{"compound": "Cd3Al2SnO8", "space_group": "Cm, #8", "method": "MACE-MPA-0 (machine-learned potential)", "volume [Å³/atom]": 12.7}
{"compound": "CaC2-II", "space_group": "C2/c, #15", "method": "PBEsol", "volume [Å³/atom]": 15.6, "experimental value": "CaC2 (P-1): volume 16.32 Å³/atom (diffraction)"}
{"compound": "NiAs-type VP", "method": "PBEsol", "volume [Å³/atom]": 13.0, "experimental value": "volume 13.62 Å³/atom (diffraction)"}
{"compound": "TlInS2", "space_group": "I222, #23", "method": "optB86b-vdW", "volume [Å³/atom]": 25.5, "experimental value": "TlInS2 (P63/mmc): volume 23.43 Å³/atom (diffraction)"}
{"compound": "Fe3Ge", "space_group": "Pm-3m, #221", "method": "PBEsol", "volume [Å³/atom]": 11.6, "experimental value": "Fe3Ge (P63/mmc): volume 12.21 Å³/atom (diffraction)"}
{"compound": "alpha-quartz SiO2", "method": "Tersoff (force field)", "volume [Å³/atom]": 13.7, "experimental value": "volume 12.55 Å³/atom (diffraction)"}
{"compound": "Sc2Ta2Al3GaSi4", "space_group": "C2, #5", "method": "PBE", "volume [Å³/atom]": 16.6}
{"compound": "S", "space_group": "Cmmm, #65", "method": "PBE", "volume [Å³/atom]": 17.2, "experimental value": "S (Fddd): volume 25.32 Å³/atom (diffraction)"}
{"compound": "LiCuIn2F8", "space_group": "C2/m, #12", "method": "rev-vdW-DF2", "volume [Å³/atom]": 13.4}
{"compound": "K2PtCl6-type Rb2TiCl6", "method": "LDA", "volume [Å³/atom]": 24.5, "experimental value": "volume 27.13 Å³/atom (diffraction)"}
{"compound": "AlRu", "space_group": "R-3m, #166", "method": "PBE", "volume [Å³/atom]": 13.6, "experimental value": "AlRu (Pm-3m): volume 13.39 Å³/atom (diffraction)"}
{"compound": "InGaBAl3P6", "space_group": "Cm", "method": "PBEsol", "volume [Å³/atom]": 19.5}
{"compound": "stage-1 LiC6", "method": "PBEsol", "volume [Å³/atom]": 8.4}
{"compound": "GaAlSb2", "space_group": "P-4m2", "method": "PBE", "volume [Å³/atom]": 30.1}
{"compound": "AuCu2", "space_group": "P-3m1, #164", "method": "PBE", "volume [Å³/atom]": 14.4}
{"compound": "orthorhombic perovskite BaPbO3", "method": "LAK", "volume [Å³/atom]": 16.4, "experimental value": "volume 15.44 Å³/atom (diffraction)"}